Q: What does PBEsol give for TiWO₅ (space group I4mm) (remark: doubtful)?
A: The electron effective mass is 0.37 electron masses.

Q: What does PBEsol give for a 2D sheet of MoSeTe (in-plane εxx = εyy = +2%) (remark: doubtful)?
A: The electron affinity is 4.39 eV.

Q: What does PBEsol give for ZrSnO₄ (space group Cmmm) (ε_biax = -1% in the (010) plane) (remark: doubtful)?
A: The mean in-plane stress, positive in tension is -5.885 GPa.

Q: What does PBEsol give for HfW₂N₃ (space group P-3m1)?
A: The density of states within about 0.2 eV of the Fermi level is 0.414 states/eV per atom.

Task: estimate the SevenNet-0 (machine-learned potential) result for LiHgPO4 (space group Pnma).
Answer: lowest optical phonon at the zone centre (negative if imaginary) -117.1 cm⁻¹

Task: estimate the PW91 result for CuSbF₄ (space group Cmmm) (at 2 GPa).
Answer: volume 14.7 Å³ per atom

Task: estimate the PBE result for defect chalcopyrite CdIn2Te4 (space group I-4).
Answer: electron effective mass 0.09 electron masses
Experimentally, CdIn2Te4 (I-4) has an electron mass of 0.15 m_e (approximate, thermoelectric power).

Task: estimate the LDA result for Rh (space group Fm-3m).
Answer: bulk modulus 318 GPa
In experiments on it, the bulk modulus is 271.96 GPa.

Task: estimate the r2SCAN result for ThPb (space group I4₁/amd).
Answer: volume 30.8 Å³ per atom
As measured, it has a volume of 29.15 Å³/atom (diffraction).

Task: estimate the PBE result for TiO₂(B) (-2% uniaxial strain parallel to [010]) (remark: doubtful).
Answer: hole mass (harmonic mean over directions) 3.663 m_e
In the lab, unstrained TiO2 (anatase, I41/amd) shows a hole mass of 0.8 m_e.

Task: estimate the PBE result for ScAgTi₂O₆ (space group I-42m).
Answer: volume 11.1 Å³ per atom

Task: estimate the PBE result for thiospinel CuIr₂S₄ (space group Fd-3m) (ε_biax = -3% in the (001) plane).
Answer: density 8.066 g/cm³, mean distance to the nearest neighbour 2.317 Å, shortest distance from S to its first shell of neighbours 2.300 Å, longest distance from S to its first shell of neighbours 2.382 Å and strain normal to the (001) plane 2.995 %
Experimentally, unstrained CuIr2S4 (cuproiridisite, Fd-3m) has a density of 7.84 g/cm³.

Q: What does SevenNet-0 (machine-learned potential) give for Pt3Bi2Se2 (space group I213) (+2% uniaxial strain along [110])?
A: The energy relative to the unstrained cell is -2.544 meV/atom and the uniaxial stress, positive in tension is 0.315 GPa.

Task: estimate the PBE result for Na₂TaNbO₆ (space group R3) (ε_biax = -1.5% in the (0001) plane) (remark: doubtful: the k-points may have missed a band edge, or a crossing of bands).
Answer: electron effective mass 2.64 electron masses

Q: What does PBE give for Ru₂Ge₃ (space group P-3m1)?
A: The resistivity times mean free path, ρλ (along c) is 31.87 10⁻¹⁶ Ω m².

Task: estimate the PBEsol result for Co₉Cu₅ (space group P3m1) (ε_biax = -1.6% in the (0001) plane).
Answer: density of states within about 0.4 eV of the Fermi level 0.879 states/eV per atom, spin polarisation near the Fermi level -52.09 %, largest spin moment on one atom 1.630 μB, energy relative to the unstrained cell 8.593 meV/atom and mean in-plane stress, positive in tension -8.185 GPa